DFT results

A15 Zr3Au was studied in r2SCAN+D4, where its average volume per atom equals 20.8 Å3/atom. Experiment gives it a volume of 20.64 Å³/atom (diffraction). B4C [Cm] was studied in HSEsol, where its Debye temperature T_D equals 1551 K. In the lab, B4C (rhombohedral, R-3m) shows a Debye temperature of 1300 K.